Computed values

compound	space group	case	functional	remark	result	lab value
NbWReS6	P21/m, no. 11	temperature: 300	Boltzmann equation in r2SCAN+rVV10	-	BTE-calculated mean phonon thermal conductivity κph at room temperature using the r²SCAN functional 57.58 W m-1 K-1; mean relative phonon linewidth at room temperature (BTE, r2SCAN) 0.17 %; relative coherence contribution to the lattice thermal conductivity at room temperature (BTE, r2SCAN) 0.11 %	-
TmHS	P-6m2, no. 187	temperature: 300	r2SCAN	-	lattice thermal conductivity along the most conductive direction at room temperature (BTE, r2SCAN) 25.32 W m-1 K-1; isotopically pure average lattice thermal conductivity at room temperature (r2SCAN, BTE) 24.53 W m-1 K-1; four-phonon scattering rate of heat-carrying phonons normalized to their total rate at room temperature (Boltzmann equation, r2SCAN functional) 4.7 %; phonon mean free path at 50% cumulative lattice thermal conductivity at room temperature (BTE, r2SCAN) 106.4 nm; κL along a at room temperature (BTE, r2SCAN) 25.32 W m-1 K-1; b-axis κl at room temperature obtained by solving the BTE with the r²SCAN functional 25.32 W m-1 K-1	-
Na2BaO(114) surface	I4/mmm, no. 139	-	r2SCAN	-	electron work function 2.12 eV	-
MgGeS2	P-3m1, no. 164	-	HSE06+D3	-	calculated band gap Eg 0.83 eV	-
Cu3Hg2Ga3Ge4Te16	P2, no. 3	-	HSE06	-	formation energy per atom -0.24 eV atom⁻¹	-
V2O5	P6/mmm, no. 191	-	HSE06	-	mean atomic volume 16.4 Å3/atom	V2O5 (Pmmn): volume 12.65 Å³/atom (diffraction)
LiAl2B4N	R-3m, no. 166	-	r2SCAN	-	mean atomic volume 8.6 Å3/atom	-
GaAl4P5	R3m	-	r2SCAN+rVV10	-	mean atomic volume 20.4 Å3/atom	-
Fe4CoAlSi4	R3m, no. 160	-	PBEsol	the magnetic order is undecided	maximum local moment m_max 0.07 μ_B; magnetic polarization J 0.02 T; absolute value of the spin polarization at EF 29 %; FM stabilisation energy against the most favourable competing order 0.0 meV per magnetic atom	-
Ra2Hf2Si3O12	P213, no. 198	-	r2SCAN	-	magnetic moment per atom 0.00 μB/atom	-
LiAlW4Si7N16	R3m, no. 160	-	r2SCAN	-	incompressibility 122 GPa	-
Sr2CdSb2(130) surface	Cmc21, no. 36	-	r2SCAN+rVV10	-	E_surf 0.68 J/m2	-
BaTiOF4	Cc, no. 9	-	r2SCANh	-	ε_inf 2.72; lowest Γ-point optical vibrational wavenumber -47 cm^-1; maximum zone-center phonon frequency with LO-TO splitting 923 cm^-1	-
TiO2	P-3m1	-	B3LYP	-	formation energy per atom -3.20 eV atom⁻¹	TiO2 (tetragonal (β)): formation enthalpy -938 kJ/mol (298 K)
Al4SiCN4	Cmc21, no. 36	-	HSE06	-	mean atomic volume 10.4 Å3/atom	-
Au3TaTe4	P-43m, no. 215	temperature: 300	derived from AMSET without the carriers' screening of phonons (r2SCAN's bands fitted to HSE06's, with spin-orbit coupling), and from the phonons' Boltzmann equation (r2SCAN+rVV10)	-	maximum n-type thermoelectric figure of merit at 600 K (κL scaled from 300 K) 1.34	-
AlGe2N4	I-42d, no. 122	-	r2SCAN, from the Fermi surface	-	⟨ωp⟩ 2.28 eV	-
Cs14Rb4O7	P-3, no. 147	-	r2SCAN+rVV10	-	ρ 3.29 g/cm³; decomposition energy ΔEd (compound minus competing phases) 50 meV per atom; cohesive energy 2.32 eV atom⁻¹; density of states at the Fermi level 0.17 per eV per atom	-
LaCu3O4	Pm-3n, no. 223	-	r2SCAN, for the best-conducting or the mean polarisation	above a zero of ε1 at 0.64 eV that is too damped to count	lowest plasmon excitation energy (polarization-averaged or polarized along the best-conducting direction) 23.58 eV	-
TaVN2	P-6m2, no. 187	-	r2SCAN	-	incompressibility 347 GPa	-
ordoñezite (ZnSb2O6)	-	-	AMSET (r2SCAN's bands fitted to HSE06's, with spin-orbit coupling)	-	Fröhlich scattering fraction for electrons in the impurity-free crystal at room temperature 95 %; n-type power factor anisotropy at room temperature (AMSET, best-axis peak over worst-axis value at the same doping) 1.2; maximum n-type power factor along the best axis at room temperature (AMSET) 4.1 μW/(cm K²); electron conductivity σn at room temperature (10¹⁹ electrons/cm³, AMSET) 251 S/cm; AMSET-calculated mobility at room temperature for an electron concentration of 10¹⁹ cm⁻³ 157 cm²/(V s)	-
Cs5SiBiAs2(100) surface	Pnma, no. 62	-	r2SCAN	perhaps lowered by a distortion	E_surf 0.17 J/m2	-
Mg3HgSe4	P-43m, no. 215	-	r2SCAN+rVV10	-	shear modulus G 16 GPa; Young modulus 43 GPa	-
YPd3S4	Pm-3n, no. 223	-	r2SCAN	-	ρ 6.00 g/cm³; decomposition energy ΔEd (compound minus competing phases) 4 meV per atom; cohesive energy 4.58 eV atom⁻¹; density of states at the Fermi level 0.42 per eV per atom	-